cubic niobium nitride
functional: r²SCAN+D4
enthalpy of formation: -1.2 eV per atom
measured: NbN (phase not stated): formation enthalpy = -59 kcal/mol (298 K)

Zn₂P₂S₆ (zinc phosphorus trisulfide) in C2/m
functional: r²SCAN-L
enthalpy of formation: -0.5 eV per atom

6H-Ba₃ZnSb₂O₉
functional: DFT-HSE06
enthalpy of formation: -2.1 eV per atom

γ-indium monoselenide
functional: r²SCAN0
enthalpy of formation: -0.8 eV per atom
measured: formation enthalpy = -0.611 eV per atom (at 298 K)